DFT results

When Ba2ZnWO6 (Fm-3m) is measured, a = 8.118 Å (powder XRD). When Ba2ZnWO6 in Fm-3m is calculated with HSE06, the length of lattice vector a is 8.123 Å.
In experiments on InGaO3 (β-Ga2O3 type, C2/m), the band gap is 3.3 eV (approximate). When hexagonal InGaO3 in P63/mmc (on the r2SCAN structure) is calculated with G0W0 and the Wannier-Mott model, for the lowest exciton, which may be dark or indirect (remark: estimated for the indirect exciton, with the direct one at 3.77 eV, and with the binding by the Wannier–Mott model), the calculated optical energy gap is 3.48 eV.
When GaTe (C2/m) is measured, the volume is 29.94 Å³/atom (diffraction). When monoclinic gallium telluride in C2/m is calculated with rev-vdW-DF2, the mean atomic volume is 30.7 Å³/atom.
Experiment gives BaCrO4 (Pnma) a formation enthalpy of -1446 kJ/mol, or -2.4978 eV/atom (298 K). We ran HSE06+D3 on BaCrO4 in Pnma and found that its ΔHf is -2.30 eV atom⁻¹.